Simulation summary

rhombohedral ZnAgAu₂ (R3̄m, No. 166); DFT-LDA; volume: 15.8 Å3/atom
cubic Zn₃MgSe₄ (P4̄3m, No. 215); DFT (r2SCAN); volume: 23.6 Å3/atom
rhombohedral AlGa₃InAs₅ (R3m, No. 160); hybrid DFT (HSE06); volume: 24.0 Å3/atom
ZrScPd4Zn6 (I4mm); DFT (PBEsol); volume: 15.2 Å3/atom
orthorhombic Ga₂Ag₃Ca (Cmmm, No. 65); hybrid DFT (HSE06); volume: 20.0 Å3/atom
orthorhombic Zn₂CuLaGe (Fmm2, No. 42); GAM; volume: 19.8 Å3/atom
orthorhombic Al₃PAs₂ (Imm2, No. 44); GFN1-xTB (tight binding); volume: 21.5 Å3/atom
rhombohedral PtPd₃Sc₂ (R3̄m, No. 166); SevenNet-l3i5 (machine-learned potential); volume: 17.6 Å3/atom
tetragonal Na₂K₂OSe (P4mm, No. 99); MACE-MPA-0 (machine-learned potential); volume: 23.6 Å3/atom
Ti2Co3Al (Cmmm); EAM (force field); volume: 14.0 Å3/atom
tetragonal InZnY₂ (P4/mmm, No. 123), uniaxial [001] strain of +2.4%; hybrid DFT (HSE06); volume: 24.9 Å3/atom
ZrScAg8 (P4/m); DFT (PBEsol); volume: 17.3 Å3/atom
rhombohedral Al₃CoTa₂ (R3̄m, No. 166), at p = 10 GPa; EAM (force field) (remark: doubtful: it relaxed to a cell whose proportions differ from the given one's by over 8%); volume: 14.9 Å3/atom
orthorhombic Mo₉W₂Nb (Immm, No. 71), (010) plane strained biaxially by +0.75%; HISS; volume: 15.7 Å3/atom
rhombohedral Au₃RbSi (R3m, No. 160); hybrid DFT (HSE06); volume: 23.7 Å3/atom
CuAu-ordered AlCuS₂; TM; volume: 18.1 Å3/atom [experimental value: AlCuS2 (I-42d): volume = 18.57 Å³/atom (diffraction)]
tetragonal AlInSb₂ (P4̄m2, No. 115), (001) plane strained biaxially by -0.8%; DFT (PBEsol); volume: 31.6 Å3/atom
Au4Pb4Bi3Sb (P-43m); AM05; volume: 27.5 Å3/atom
orthorhombic Rh₅Ta₃ (Cmmm, No. 65), (001) plane strained biaxially by +1.6%; BEEF-vdW; volume: 15.8 Å3/atom
monoclinic Zr₃S₂SeTe₃ (Cm, No. 8), at p = 6 GPa; r²SCAN+D3(BJ); volume: 24.0 Å3/atom
tetragonal AlAuTe₂ (I4̄2d, No. 122); r²SCAN+D3(BJ); volume: 29.5 Å3/atom
Rb2AuBr (Fm-3m); vdW-DF-cx; volume: 32.6 Å3/atom
orthorhombic Au₅Pd (Cmmm, No. 65); PET-OMat-S (machine-learned potential); volume: 17.4 Å3/atom
tetragonal LuLaS₂ (P4/mmm, No. 123); r²SCAN+rVV10; volume: 22.4 Å3/atom
tetragonal AlInSc₃N₅ (I4mm, No. 107); DFT (r2SCAN); volume: 11.1 Å3/atom
monoclinic Pb₅Se₄Te (C2/m, No. 12); BLYP; volume: 33.3 Å3/atom
zircon-type LuPO₄ (I4₁/amd, No. 141), at p = 16 GPa; BEEF-vdW; volume: 10.8 Å3/atom [experimental value: LuPO4 (I41/amd) at ambient pressure: volume = 11.40 Å³/atom (diffraction)]
Ti2SSeTe2 (P3m1); BEEF-vdW; volume: 26.0 Å3/atom
orthorhombic SnGe₂Si₅ (Pmm2, No. 25), (100) plane strained biaxially by -1.2%; PET-OMat-S (machine-learned potential); volume: 22.5 Å3/atom
HgZn3S3Te (R3m), -0.8% uniaxial strain along [1-100]; r²SCANh+SOC; volume: 22.8 Å3/atom
orthorhombic AgPtBa₆ (Amm2, No. 38); r²SCAN+D3(BJ); volume: 46.1 Å3/atom
orthorhombic Nb (Cccm, No. 66); hybrid DFT (HSE06); volume: 18.3 Å3/atom [experimental value: Nb (Im-3m): volume = 18.07 Å³/atom (diffraction)]